(100)-oriented tetragonal Ti2PdNi2 surface (P4/mbm, #127), 13.5 Å film | TM | calculated bandgap energy: 0.00 eV
orthorhombic HfNb11 (Cmmm, #65) | HSE06 | calculated bandgap energy: 0.00 eV
InGa3N4 (I-42m) | HISS | calculated bandgap energy: 2.96 eV [observed: In0.25Ga0.75N (alloy, wurtzite, P63mc): band gap 2.71 eV (film, spectroscopic ellipsometry)]
(100)-oriented orthorhombic TaPt2Pd surface (Pmmn, #59), 13.6 Å film | PBEsol | calculated bandgap energy: 0.00 eV